Simulation summary

cubic Ni$_{2}$MnSb in Pm$\bar{3}$m, -1.2% biaxial strain parallel to (001) by MACE-MPA-0 (machine-learned potential) => atomic volume 14.5 A^3/atom; vs experiment: unstrained Ni2MnSb (Fm-3m): volume 13.50 Å³/atom (diffraction)
monoclinic Sb$_{4}$As$_{2}$TeS$_{3}$ in Cm, [010] axis strained uniaxially by +1.6% by rev-vdW-DF2 => atomic volume 26.0 A^3/atom
InBiV2O8 in I-4 by HSE06 hybrid DFT => atomic volume 11.8 A^3/atom
tetragonal CuScTe$_{2}$ in I$\bar{4}$2d by r2SCAN meta-GGA => atomic volume 30.4 A^3/atom
β-Mn$_{2}$V$_{2}$O$_{7}$ in C2/m by GAM => atomic volume 13.6 A^3/atom; vs experiment: volume 12.85 Å³/atom (diffraction)
Sc3Cu in Pm-3m by PET-OMat-S (machine-learned potential) => atomic volume 20.6 A^3/atom
Cs2RbAuF6 in Fm-3m by GGA-PBEsol => atomic volume 21.1 A^3/atom
tetragonal Ni$_{2}$PdCuIn$_{8}$ in P422 by r²SCAN+rVV10 => atomic volume 18.8 A^3/atom
Zr$_{2}$InN MAX phase, +1.6% biaxial strain parallel to (0001) by SevenNet-0 (machine-learned potential) => atomic volume 17.9 A^3/atom
tetragonal Rb$_{2}$CoF$_{4}$ in I4/mmm, [110] axis strained uniaxially by +1% by r2SCAN meta-GGA => atomic volume 16.7 A^3/atom
trigonal Cd$_{2}$HgSe$_{3}$ in P3m1 by PET-OMAD-S (machine-learned potential) => atomic volume 28.4 A^3/atom
trigonal MgPd$_{3}$Cu$_{2}$ in P$\bar{3}$m1, +1.5% biaxial strain parallel to (10$\bar{1}$0) by GGA-PBEsol => atomic volume 13.9 A^3/atom
orthorhombic Zr$_{3}$Se in Cmcm, [010] axis strained uniaxially by +3% by r2SCAN meta-GGA => atomic volume 21.1 A^3/atom
tetragonal AlAg$_{5}$Zn$_{2}$ in I4/mmm by GGA-PBEsol => atomic volume 15.8 A^3/atom
orthorhombic Lu$_{2}$O$_{3}$ in Cmcm, -3% biaxial strain parallel to (010) by r2SCAN meta-GGA => atomic volume 12.2 A^3/atom; vs experiment: unstrained Lu2O3 (I213): volume 14.02 Å³/atom (diffraction)
β-Li$_{3}$TaO$_{4}$ by r2SCAN meta-GGA => atomic volume 9.3 A^3/atom; vs experiment: volume 9.39 Å³/atom (diffraction)
trigonal SnHfMoS$_{6}$ in P3m1, under 6 GPa pressure by rev-vdW-DF2 => atomic volume 18.9 A^3/atom
orthorhombic Ta$_{3}$W$_{2}$Mo$_{3}$ in Imm2, +1% biaxial strain parallel to (010) by EAM (force field) => atomic volume 16.7 A^3/atom
tetragonal Na$_{2}$MgSnS$_{4}$ in I$\bar{4}$2m by HSE06 hybrid DFT => atomic volume 21.9 A^3/atom
orthorhombic VW in Cmmm by r2SCAN meta-GGA => atomic volume 14.6 A^3/atom
β-WC by r2SCAN meta-GGA => atomic volume 10.4 A^3/atom; vs experiment: WC (P-6m2): volume 10.32 Å³/atom (diffraction)
Sr2Bi2S7 in Imma, at 2 GPa by r2SCAN meta-GGA (remark: doubtful: the cell's symmetry or starting geometry may have kept it from a lower structure) => atomic volume 25.8 A^3/atom
tetragonal Fe$_{4}$AlSi$_{3}$ in P4/mmm by MS-PBEl => atomic volume 10.5 A^3/atom
HfRh5 in Cmmm by PET-OMAD-S (machine-learned potential) => atomic volume 14.3 A^3/atom